First-principles data

According to HSEsol+SOC, tetragonal La2PdZnAs2O2 (P-4m2) (+0.8% [100] uniaxial strain) has a near-Fermi-level density of states (DOS, window half-width ≈ 0.2 eV) of 0.329 states/eV per atom, an E(ε) − E(0) of 0.433 meV atom⁻¹ and a tension-positive uniaxial stress of 0.931 GPa.
At the HSE06+BSE level, KNbO3 (R-3) shows a binding energy of the first direct exciton of 1.336 eV, an optical gap (lowest bright exciton) of 4.464 eV and an index of refraction at 589 nm (excitons included) of 2.071. In the lab, KNbO3 (Amm2) shows a refractive index of 2.33 (at 633 nm).
At the WC level, cubic BaCaAuAs (F-43m) (using the BaCaAuSb cell parameters) shows a calculated E_g of 0.43 eV.
According to PET-OMAD-S (machine-learned potential), rhombohedral germanium(II) selenide (R3m) has a Hill-averaged shear modulus G_H of 25.67 GPa, a polycrystalline Young's modulus (Hill) of 63.52 GPa, a C11 of 97.17 GPa, a C12 of 27.38 GPa, a C13 of 29.87 GPa and a C33 of 36.69 GPa.
According to HSE, tetragonal Nb2IrPt5 (I4/mmm) (-3% [100] uniaxial strain) has a near-Fermi-level density of states (DOS, window half-width ≈ 0.2 eV) of 0.663 states/eV per atom, an E(ε) − E(0) of 16.42 meV atom⁻¹ and a tension-positive uniaxial stress of -12.60 GPa.
According to r2SCAN+D3(BJ), tetragonal YOF (P4/nmm) has an average volume per atom of 13.2 Å^3/atom. In the lab, YOF (R-3m) shows a volume of 13.10 Å³/atom (diffraction).
At the GGA-PBEsol level, CsYCdBr6 (P312) shows a heat of formation of -1.69 eV atom⁻¹.
According to r2SCAN+rVV10, Zr2HfS2Se4 (P3m1) has a mass density of 5.574 g/cc, a mean NN distance of 2.628 Å, a unit cell dimension a of 3.736 Å, a c of 18.27 Å and a ⟨d_NN⟩ (Hf site, 6-fold coordination) of 2.615 Å.